{"compound": "ZrAs2O6F2", "space_group": "P-3m1", "method": "AK13", "remark": "doubtful", "average electron effective mass [m0]": 0.96}
{"compound": "hcp barium", "space_group": "P6_3/mmc, hexagonal", "system": "hexagonal close-packed starting structure", "method": "PET-OMAD-S (machine-learned potential)", "remark": "without LO-TO splitting", "maximum zone-center phonon frequency (no LO-TO splitting) [cm^-1]": 68}
{"compound": "Nb4B2SnTe", "space_group": "P-6m2", "system": "+2.4% uniaxial strain along [11-20], other dimensions held", "method": "GGA-PBEsol", "density of states within about 0.2 eV of the Fermi energy [states/eV per atom]": 0.414, "strain energy [meV/atom]": 6.625, "uniaxial normal stress (compression negative) [GPa]": 5.542}
{"compound": "Ba4Pb2BiAsSb2", "space_group": "Pm, monoclinic", "method": "HSE", "computed electronic band gap [eV]": 0.42}
{"compound": "KTlI2", "space_group": "R3m, rhombohedral", "method": "r²SCAN", "average electron effective mass [m0]": 0.37}
{"compound": "W2Co", "space_group": "Cmmm, orthorhombic", "method": "HSE", "remark": "without LO-TO splitting", "maximum zone-center phonon frequency (no LO-TO splitting) [cm^-1]": 265}
{"compound": "Co2AgAl", "space_group": "P3m1, trigonal", "system": "uniaxial strain ε = +1% along [1-100]", "method": "HSE", "magnetic moment [Bohr magnetons per atom]": 1.03}
{"compound": "V4CoZn", "space_group": "P4/mmm, tetragonal", "method": "PET-OMat-S (machine-learned potential)", "remark": "doubtful: the cell is unstable against strain in DFT", "elastic stiffness constant C11 [GPa]": 244.2, "elastic stiffness constant C12 [GPa]": 99.78, "elastic stiffness constant C13 [GPa]": 137.0, "elastic stiffness constant C33 [GPa]": 236.4, "elastic stiffness constant C44 [GPa]": 58.62}
{"compound": "V5Si", "space_group": "Cmmm, orthorhombic", "system": "at a pressure of 1.5 GPa", "method": "r²SCAN", "remark": "without LO-TO splitting", "maximum zone-center phonon frequency (no LO-TO splitting) [cm^-1]": 401}
{"compound": "zinc-blende Si0.5Ge0.5", "system": "at a pressure of 1.5 GPa", "method": "r²SCAN", "volume [Å³/atom]": 20.9}
{"compound": "MoNb6Pd", "space_group": "I4/mmm, tetragonal", "method": "r²SCAN", "density of states within about 0.2 eV of the Fermi energy [states/eV per atom]": 0.732}
{"compound": "Zr4AuIn", "space_group": "P2/m, monoclinic", "method": "LAK", "computed electronic band gap [eV]": 0.00}
{"compound": "YPd2AgGa2", "space_group": "P-3m1, trigonal", "method": "r²SCAN", "heat of formation [eV atom⁻¹]": -0.67}
{"compound": "scheelite-type lutetium arsenate", "method": "GGA-PBEsol", "remark": "without LO-TO splitting", "maximum zone-center phonon frequency (no LO-TO splitting) [cm^-1]": 791, "experiment": "LuAsO4 (I41/amd): highest zone-centre phonon 905 cm⁻¹ (polarised Raman)"}
{"compound": "Pb3Zn2S2Te3", "space_group": "Cm", "method": "HSE", "computed electronic band gap [eV]": 1.01}
{"compound": "ScFe4Au", "space_group": "F-43m", "method": "r²SCAN+rVV10", "volume [Å³/atom]": 13.9}
{"compound": "Zr2IrNi3", "space_group": "R-3m, rhombohedral", "method": "PBEsol+DMFT", "largest lasting magnetic moment of any d shell in the paramagnetic regime [μB]": 0.069, "highest instantaneous on-site magnetic moment of the d electrons [μB]": 1.052, "mass enhancement factor": 1.207}
{"compound": "Pt2CuAl3", "space_group": "P-3m1", "method": "HSE", "heat of formation [eV atom⁻¹]": -0.90}
{"compound": "Mo4WRu3", "space_group": "I4/mmm, tetragonal", "method": "SevenNet-l3i5 (machine-learned potential)", "heat of formation [eV atom⁻¹]": 0.11}
{"compound": "Mn2AlSi2", "space_group": "P-3m1, trigonal", "method": "r²SCAN+rVV10", "remark": "not the ground state", "magnetic moment [Bohr magnetons per atom]": 0.92}
{"compound": "Ni5Al2", "space_group": "R-3m, rhombohedral", "method": "r²SCAN", "wavenumber of the lowest-lying optical phonon at the Brillouin zone centre (negative if imaginary) [cm^-1]": 135.1}
{"compound": "Ni6Ge2Si", "space_group": "P-6", "method": "HSE", "remark": "doubtful: it relaxed to a cell whose proportions differ from the given one's by over 8%", "density of states within about 0.2 eV of the Fermi energy [states/eV per atom]": 0.188}
{"compound": "BaSrHf3Se8", "space_group": "Cm, monoclinic", "system": "at the lattice parameters of BaSrHf3S8", "method": "HSE", "remark": "without LO-TO splitting", "maximum zone-center phonon frequency (no LO-TO splitting) [cm^-1]": 245}
{"compound": "InGaAl4N6", "space_group": "Cm, monoclinic", "method": "GGA-PBEsol", "compression modulus [GPa]": 185}